DFT results

Mg23Sc6 (Fm-3m, #225); DFT-r2SCAN; mean atomic volume: 23.2 Å³/atom
GaS8Ti5 (C2/m, #12); DFT-r2SCAN; mean atomic volume: 18.6 Å³/atom
FeAs2O (Pmc21); r2SCAN+rVV10; mean atomic volume: 19.1 Å³/atom
Cl6InRbTh (P-31c, #163); r2SCAN+rVV10; mean atomic volume: 34.8 Å³/atom
CuGeHf4 (I422, #97); DFT-r2SCAN; mean atomic volume: 18.9 Å³/atom
As2IrSc6 (P-62m, #189); DFT-r2SCAN; mean atomic volume: 20.3 Å³/atom
Cu2FeS8Sn3 (R-3m, #166); DFT-r2SCAN; mean atomic volume: 20.0 Å³/atom
LaS3Yb (Cmcm, #63); DFT-r2SCAN; mean atomic volume: 23.9 Å³/atom; vs measured: volume = 23.58 Å³/atom (diffraction)
Cs2Sn3Br8 (C2/m); r2SCAN+rVV10; mean atomic volume: 39.5 Å³/atom
AgCuSr (I-4m2, #119); DFT-r2SCAN; mean atomic volume: 24.7 Å³/atom
Ba3BiO6 (R-3); DFT-r2SCAN; mean atomic volume: 18.5 Å³/atom
C20H14S2 (P21/c, #14); r2SCAN+rVV10; mean atomic volume: 9.7 Å³/atom; vs measured: volume = 10.11 Å³/atom (93 K, diffraction)
As2IrLaPd (P4/nmm, #129); DFT-r2SCAN; mean atomic volume: 19.2 Å³/atom
AcIrZn (P63/mmc); DFT-r2SCAN; mean atomic volume: 23.5 Å³/atom
Ga4Sb2SeSn (I-42m, #121); r2SCAN+rVV10; mean atomic volume: 27.5 Å³/atom
Fe3Mg2Sn (R-3m, #166); DFT-r2SCAN; mean atomic volume: 16.5 Å³/atom
ordered ZrGe0.5Si0.5 (P21/m, #11); DFT-r2SCAN; mean atomic volume: 18.2 Å³/atom
Cr6C3N (C2/m); DFT-r2SCAN; mean atomic volume: 9.4 Å³/atom
LaPtGaSi (Cmcm); DFT-r2SCAN; mean atomic volume: 20.5 Å³/atom
monocalcium ferrite (CaFe2O4) (I41/amd, #141); r2SCAN+U; mean atomic volume: 12.2 Å³/atom
ordered KHgSb0.5As0.5 (P3m1, #156); r2SCAN+rVV10; mean atomic volume: 31.2 Å³/atom
K3O8Sc3Tc (R-3m, #166); DFT-r2SCAN; mean atomic volume: 14.3 Å³/atom
Pt2ScSi (Cmcm, #63); DFT-r2SCAN; mean atomic volume: 15.9 Å³/atom
IrTi2V (P4/mmm, #123); DFT-r2SCAN; mean atomic volume: 15.0 Å³/atom
Ge2Pd3Y2 (C2/m, #12); DFT-r2SCAN; mean atomic volume: 18.7 Å³/atom
Ba2AuZn3Ge4 (P-4m2); DFT-r2SCAN; mean atomic volume: 21.9 Å³/atom
Pd8Te (I4/mmm, #139); DFT-r2SCAN; mean atomic volume: 15.6 Å³/atom
Ta2Pd6Pt (C2/m); DFT-r2SCAN; mean atomic volume: 15.4 Å³/atom
CsAgO (I4/mmm); r2SCAN+rVV10; mean atomic volume: 26.2 Å³/atom; vs measured: volume = 26.96 Å³/atom (diffraction)
C22H38F6MnN8O4P (P-1, #2); r2SCAN+rVV10; mean atomic volume: 8.7 Å³/atom
cesium nitridotrioxoosmate(VIII) (CsOsO3N) (Pnma, #62); DFT-r2SCAN; mean atomic volume: 20.6 Å³/atom; vs measured: volume = 20.53 Å³/atom (diffraction)
Sc2Pt3Cu3 (Pmmm); DFT-r2SCAN; mean atomic volume: 14.9 Å³/atom